Calculated properties

Compound, Symmetry, Case, experimental value, Theory, Remark, Calculated band gap [eV]
CdZnO2, "P3m1, #156", -, -, HSEsol, -, 1.38
MgPbGe2N4, "Cm, #8", at 4 GPa, -, PBE0@PBE, -, 2.62
Sn3S4Se2, "P3m1, #156", +2.4% biaxial strain in the (0001) plane, -, LAK, -, 1.23
Sn2GeS6, -, two-dimensional structure, -, DFT (r2SCAN), -, 1.65
MgCd4O5, "P6_3mc, #186", -, -, optB88-vdW, doubtful: so small a gap may close between the k-points, 0.03
CaAl2ZrO6, "I-42m, #121", at 5 GPa, -, PBE0@PBE, -, 5.38
ScCo4Si, P-6m2, +2.4% biaxial strain in the (0001) plane, -, DFT (PBE), -, 0.00
Ba2HfTiO6, Pmm2, -, "BaHf0.5Ti0.5O3 (alloy, amorphous): optical gap = 4.6 eV (film, spectroscopic ellipsometry)", DFT (PBE), -, 2.40
ZrSi5N8, "Pm, #6", +3% biaxial strain in the (010) plane, -, DFT (PBEsol), -, 1.93
Ag3Cu3Sn2, Pm, -1% uniaxial strain along [001], -, DFT (r2SCAN), -, 0.00
NaZnAs, "P4/nmm, #129", +2.25% biaxial strain in the (001) plane, -, GW (G0W0@PBE), -, 0.85
VO2, "I4/mmm, #139", -, VO2 (P21/c): band gap = 0.6 eV (298 K), MS2, -, 0.00
KO3Br, "R3m, #160", -1% biaxial strain in the (0001) plane, -, HSE06@PBE, -, 5.24
SnTe, -, two-dimensional structure, -, DFT (PBEsol), -, 0.64
Li2AuSn, "F-43m, #216", at 5 GPa, -, DFT (r2SCAN), -, 0.00
LaHO2, P21/m, -4.5% biaxial strain in the (001) plane, -, DFT (PBEsol), -, 3.95
rock-salt MgS, Fm-3m, +2% biaxial strain in the (001) plane, -, WC, -, 2.58
SnSiGeO6, "P1, #1", -, -, HSE06@PBE, -, 4.91
Sr2LaRuO6, "R-3, #148", -3% biaxial strain in the (11-20) plane, -, vdW-DF, -, 0.29
KMgBi, "P4/nmm, #129", -, "band gap = 0.02 eV (single crystal, 5.2 K, scanning tunnelling spectroscopy)", r²SCAN0, -, 1.87
Pb2Nb2O7, Fd-3m, -, -, HSE06@PBE, -, 2.57
CrVO3, R3, on the lattice of TiVO3, -, PBE+rVV10L, -, 0.00
BaCu3O4, "Cmmm, #65", +3% biaxial strain in the (001) plane, -, r²SCAN+D3(BJ), -, 0.00
CoPd, R-3m, at 6 GPa, "Pd0.5Co0.5 (alloy) at ambient pressure: band gap = 0 eV (metallic, no gap)", DFT-LDA, -, 0.00
tetragonal perovskite BaTiO3, -, "+2.4% biaxial strain in the (110) plane, other dimensions held", unstrained BaTiO3 (P4mm): band gap = 3.4 eV (bulk), GW (G0W0@PBEsol), -, 3.41
YScInN3, "Cmmm, #65", -, -, DFT (PBE), -, 0.44
LiAlNi4Se8, "F-43m, #216", -, -, hybrid DFT (HSE06), -, 0.00
GeSi2, "Cm, #8", at 4 GPa, -, mBJ, -, 1.01
Cd4SSe3, "Cm, #8", +2% uniaxial strain along [010], -, AM05, -, 0.65
Sr2PdO3, "Immm, #71", "+2% uniaxial strain along [001], other dimensions held", -, HSE06@PBE, -, 1.84
KBaSnNbO6, "F-43m, #216", -, -, DFT (r2SCAN), -, 3.77
Mg3S2Se, I-4m2, -, -, PBE+D3(BJ), -, 2.77